Simulation summary

cubic Zn<sub>2</sub>ZrO<sub>4</sub> in Fd-3m by RS-DDH → computed smallest direct gap 5.184 eV
rhombohedral ordered Zr<sub>0.75</sub>Ti<sub>0.25</sub>S<sub>2</sub> in R-3m by optB86b-vdW → computed smallest direct gap 0.524 eV
tetragonal vanadium pentafluoride (VF<sub>5</sub>) in P4/n, 6 GPa by rVV10 (remark: doubtful: two programs disagree under rVV10) → computed smallest direct gap 3.188 eV
Sc2GaN3 in C2/c, on the lattice of Sc2InN3 by evGW0@r²SCAN → computed smallest direct gap 2.396 eV
trigonal InAl<sub>3</sub>P<sub>3</sub>As in P3m1 by r²SCAN50 → computed smallest direct gap 4.637 eV
BeCdGeS3O in P1, -1% biaxial strain in the (010) plane by PBEsol → computed smallest direct gap 1.923 eV
monoclinic magnesium selenide (MgSe) in P2<sub>1</sub>/m, 1.5 GPa by HISS+SOC → computed smallest direct gap 3.132 eV [experiment: MgSe (zincblende, F-43m) at ambient pressure: band gap = 4.0 eV]
rhombohedral ordered AlP<sub>0.5</sub>Sb<sub>0.5</sub> in R3m, +2.25% axial strain in the [0001] direction by LDA (VWN) → computed smallest direct gap 0.414 eV
HfSiO4 in I41/amd, -1.5% biaxial strain in the (001) plane by HSE06 → computed smallest direct gap 7.757 eV
tetragonal SrZnSi<sub>2</sub>N<sub>4</sub> in I-4 by HSE12s → computed smallest direct gap 3.544 eV
cubic Ba<sub>2</sub>AgSb in Fm-3m by TASK → computed smallest direct gap 1.270 eV
CaGeF6 in Fm-3m by HSE06 → computed smallest direct gap 8.790 eV
trigonal GaSiCN in P3m1, in the AlSiCN lattice by sX-LDA → computed smallest direct gap 4.048 eV
monoclinic Ca<sub>4</sub>O<sub>3</sub>F<sub>2</sub> in C2/m by r2SCAN → computed smallest direct gap 4.679 eV
cubic Mg<sub>4</sub>Te<sub>3</sub>O in P-43m by r²SCAN0 → computed smallest direct gap 2.144 eV
orthorhombic SnPbSeTe in Pmm2 by HSE06 → computed smallest direct gap 0.648 eV
Mg2CdZnO4 in P-4m2, -0.5% uniaxial strain along [001] by r2SCAN → computed smallest direct gap 1.848 eV
monoclinic MgCd<sub>2</sub>HgTe<sub>4</sub> in Pm, 4 GPa by HSE06 → computed smallest direct gap 1.532 eV
monoclinic Cu<sub>2</sub>HgSnS<sub>2</sub>Se<sub>2</sub> in C2 by HISS → computed smallest direct gap 1.118 eV, hole mass (harmonic mean over directions) 0.284 m_e
tetragonal AgGaSnO<sub>4</sub> in I-4, in the AgScSnO<sub>4</sub> lattice by r²SCAN+D3(BJ) → computed smallest direct gap 1.264 eV
scheelite-type bismuth arsenate by vdW-DF3-opt2 → computed smallest direct gap 3.190 eV
orthorhombic bismuth niobate (BiNbO<sub>4</sub>) in Cmc2<sub>1</sub> by r2SCAN → computed smallest direct gap 3.148 eV [experiment: BiNbO4 (P-1): optical gap = 3.36 eV (at an unstated temperature, by diffuse reflectance, on a polycrystal)]
monoclinic yttrium scandate (YScO<sub>3</sub>) in P2<sub>1</sub>/m, in the LaScO<sub>3</sub> lattice by GW (G0W0@r²SCAN) → computed smallest direct gap 4.974 eV
tetragonal ordered SnS<sub>0.8</sub>Se<sub>0.2</sub> in I4/mmm by r²SCAN+SOC (remark: doubtful: the gap is so narrow that the bands may be crossed or inverted) → computed smallest direct gap 0.157 eV [experiment: SnS0.8Se0.2 (alloy, orthorhombic, Pnma): smallest direct gap = 1.2 eV (film, UV-Vis transmission)]